Calculated properties

diamond cubic Si (space group Fd-3m) | DFT-PBEsol | mean atomic volume: 20 A^3/atom; vs experiment: volume 20.02 Å³/atom (diffraction)
WMo3S4Se4 (space group Pm), -1% biaxial strain in the (001) plane | DFT-PBE (remark: doubtful) | conduction-band effective mass: 0.56 m_e
AlScBi2O6 (space group P4/mmm, #123) | HSEsol | computed E_g^dir: 2.146 eV
HgZnTe2 (space group P-4m2), -3% uniaxial strain along [001] | DFT-PBE | lowest zone-centre optic mode frequency (negative when imaginary): 29.79 1/cm
trigonal Te (space group P3121), -1.5% uniaxial strain along [1-100] | PBE+D3(BJ) | mean atomic volume: 32 A^3/atom; vs experiment: unstrained Te (P3121): volume 33.94 Å³/atom (diffraction)
SnZrHf2O8 (space group Cmmm, #65) | WC | computed band gap: 2.6 eV
WSi3C4 (space group P3m1, #156), +2.25% (0001) biaxial strain | DFT (r2SCAN) | mean atomic volume: 11 A^3/atom
InZnLu6C2 (space group P4/mmm, #123) | revPBE | electronic density of states near the Fermi level (within about 0.2 eV): 0.674 states/eV per atom
CdK4P2 (space group R-3m, #166) | GLLB-SC | computed band gap: 3.1 eV
rock-salt RbF (space group Fm-3m) | DFT-PBE | mean atomic volume: 24 A^3/atom; vs experiment: volume 22.43 Å³/atom (diffraction)
Mn2AsBr (space group P3m1, #156) | rVV10 | DOS at the Fermi level: 0.407 states/eV per atom | Fermi-surface average of v_F: 1.317 10⁵ m/s
Mo5W3N8 (space group Pmm2, #25), Pmm2 ordering, 56% unlike pairs | DFT-PBEsol | electronic density of states near the Fermi level (within about 0.4 eV): 0.385 states/eV per atom
SnCdO2 (space group P4mm, #99), at 3 GPa | r²SCAN+rVV10 | conduction-band effective mass: 0.33 m_e
Ga4PAs2Sb (space group Pmm2) | GFN1-xTB (tight binding) | Hill-averaged shear modulus G_H: 29.73 GPa | E_Hill: 76.46 GPa | Poisson's ratio ν_H in the Hill approximation: 0.286 | Vickers hardness predicted by an empirical model: 4.490 GPa | longitudinal acoustic velocity (polycrystalline average): 4.508 km s⁻¹ | isotropic aggregate V_S: 2.469 km s⁻¹
MoSnSe3S, 2D form | DFT-PBEsol (remark: doubtful) | work function φ: 5.5 eV
CoSiSb (space group Pbca, #61) | DFT-PBE | formation energy: -0.1 eV/atom